Calculated properties

formula & symmetry & case & functional & remark & result & lab value \\
\hline
LaSbZr & P4/nmm & - & DFT (r2SCAN) & - & theoretical density 6.85 g cm⁻³; energy relative to competing phases 54 meV/atom; cohesive energy per atom 5.02 eV/atom; electronic DOS g(E$_{F}$) 0.54 per eV per atom & - \\
La$_{2}$Ni$_{12}$P$_{7}$ & P-6 & - & DFT (r2SCAN) & - & elastic shear modulus 72 GPa; E-modulus 190 GPa & - \\
beryllium diphosphide (BeP$_{2}$) & C2/c & - & DFT (r2SCAN) & - & formation energy -0.40 eV/atom & - \\
Cl$_{6}$Cs$_{2}$S & Fm-3m & - & r2SCAN+rVV10 & - & formation energy -1.31 eV/atom & - \\
nickel(III) oxide (Ni$_{2}$O$_{3}$) & R-3c & - & r2SCAN+U & - & net magnetic moment μ 0.40 μ_B/atom & - \\
Cd2SeS & P-4m2 & - & DFT (r2SCAN) & - & theoretical density 5.16 g cm⁻³; energy relative to competing phases 7 meV/atom; cohesive energy per atom 2.68 eV/atom & - \\
NdNiO3 & Pnma & - & DFT (r2SCAN) & - & formation energy -2.45 eV/atom & - \\
InRu$_{3}$V$_{2}$ & P4/mmm & - & DFT (r2SCAN) & - & theoretical density 9.95 g cm⁻³; energy relative to competing phases -11 meV/atom; cohesive energy per atom 5.41 eV/atom; electronic DOS g(E$_{F}$) 0.76 per eV per atom & - \\
GeHg$_{4}$S$_{6}$ & Cc & - & hybrid DFT (HSE06) & - & computed energy band gap 1.19 eV & - \\
Fe$_{3}$Sn & Pm-3m & - & DFT (r2SCAN) & - & net magnetic moment μ 1.98 μ_B/atom & Fe3Sn (P63/mmc): net moment 1.7 μB/atom (at 2 K, by SQUID magnetometry, on a single crystal) \\
Fe$_{5}$Ir$_{7}$ & Cmmm & - & DFT (r2SCAN) & - & formation energy -0.06 eV/atom & - \\
BaMg2Pt & Cmcm & - & DFT (r2SCAN) & - & theoretical density 5.89 g cm⁻³; energy relative to competing phases -13 meV/atom; cohesive energy per atom 3.40 eV/atom; electronic DOS g(E$_{F}$) 0.55 per eV per atom & - \\
rubidium tetraperoxoniobate (Rb$_{3}$Nb(O$_{2}$)$_{4}$) & I-42m & - & hybrid DFT (HSE06) & - & computed direct band gap 4.84 eV & - \\
NTi$_{2}$Zn MAX phase(0001) surface & - & - & RPBE & - & DFT (RPBE) adsorption energy for O* -2.81 eV & - \\
PtSnTe & P2$_{1}$3 & - & hybrid DFT (HSE06) & - & computed direct band gap 0.52 eV & - \\
KAlTe2 & C2/c & - & r2SCAN+rVV10 & - & bulk modulus B 23 GPa & - \\
MgSO4 & Cmcm & - & hybrid DFT (HSE06) & - & computed energy band gap 7.79 eV & - \\
Be$_{26}$HgSe$_{27}$(110) surface & F-43m & - & DFT (r2SCAN) & - & ionization potential 6.13 eV & - \\
Cu$_{2}$HgSeSiTe$_{3}$ & Cm & Va$_{Cu}$ (q = 0) & DFT (r2SCAN) & - & net moment change per monovacancy (ΔM$_{vac}$) 0.00 Bohr magnetons & - \\
Fe$_{5}$Li$_{5}$Ni$_{2}$O$_{12}$ & Cm & Va$_{O}$ (q = 0) & r2SCAN+U & - & net moment change per monovacancy (ΔM$_{vac}$) 0.00 Bohr magnetons & - \\
Sc32CSe8S24 & Fmm2 & no spin & DFT (r2SCAN) & - & formation energy -1.96 eV/atom & - \\
AsNTi$_{3}$ & Cmcm & - & DFT (r2SCAN) & - & formation energy -1.40 eV/atom & - \\
F$_{13}$Na$_{5}$Zr$_{2}$ & C2/m & - & hybrid DFT (HSE06) & - & computed energy band gap 8.60 eV & - \\
HgOSc$_{3}$(100) surface & Pm-3m & - & DFT (r2SCAN) & - & surface formation energy 1.43 J m⁻² & - \\
Pd$_{2}$Se$_{3}$Tl & P-3m1 & - & r2SCAN+rVV10 & - & net magnetic moment μ 0.00 μ_B/atom & - \\
B$_{2}$NbNi$_{2}$(112) surface & I4/mmm & - & DFT (r2SCAN) & - & surface formation energy 2.64 J m⁻² & - \\
thorium germanate (ThGeO$_{4}$) & I4$_{1}$/amd & - & hybrid DFT (HSE06) & - & computed direct band gap 6.01 eV; theoretical density 7.13 g cm⁻³; energy relative to competing phases -33 meV/atom & density 7.08 g/cm³ (zircon (β), directly measured density) \\
SSn$_{3}$Zr$_{5}$(10-10) surface & P6$_{3}$/mcm & - & DFT (r2SCAN) & - & WF 4.37 eV & - \\
lanthanum dodecaboride (LaB$_{12}$) & Fm-3m & - & DFT (r2SCAN) & - & net magnetic moment μ 0.00 μ_B/atom & - \\
Nb2PdTe6 & C2/m & - & r2SCAN+rVV10 & - & bulk modulus B 41 GPa & - \\
SrYPd2 & P21/m & (101) surface & r2SCAN+rVV10 & - & WF 2.98 eV & - \\
Co$_{13}$Ir$_{2}$ & P-1 & S$_{i}$ & DFT (r2SCAN) & with the framework broken & binding energy E$_{b}$ of one inserted S atom -2.15 eV & - \\